DFT results

Compound  Symmetry  System  Method  Result  experiment
Ga$_{2}$Ni$_{4}$GdLa  #187  -  r²SCAN  elastic stiffness coefficient c$_{13}$ 55.94 GPa; elastic stiffness coefficient c$_{33}$ 118.8 GPa; elastic stiffness coefficient c$_{44}$ 22.82 GPa; highest spin moment of any atom 7.020 μB; ν (Hill average) 0.329; isotropic aggregate V$_{P}$ 4.219 km/s  -
Ba$_{3}$GeAlSn$_{2}$  #44  under uniaxial strain of -4.5% in the [100] direction  HISS  calculated bandgap energy 0.0 eV  -
ZrAu$_{3}$NaSe$_{2}$S$_{2}$  #35  -  GGA-PBEsol  shear modulus (VRH average) 15.35 GPa; VRH-averaged elastic modulus E 41.41 GPa; median optical transition energy E$_{med}$ 3.155 eV; ν (Hill average) 0.349; isotropic aggregate V$_{P}$ 3.098 km/s; speed of sound (shear waves, polycrystal) 1.492 km/s  -
cotunnite-type CdF$_{2}$  -  -  GGA-PBEsol  calculated bandgap energy 2.8 eV  CdF2 (Fm-3m): band gap = 7.8 eV (an indirect gap, at an unstated temperature)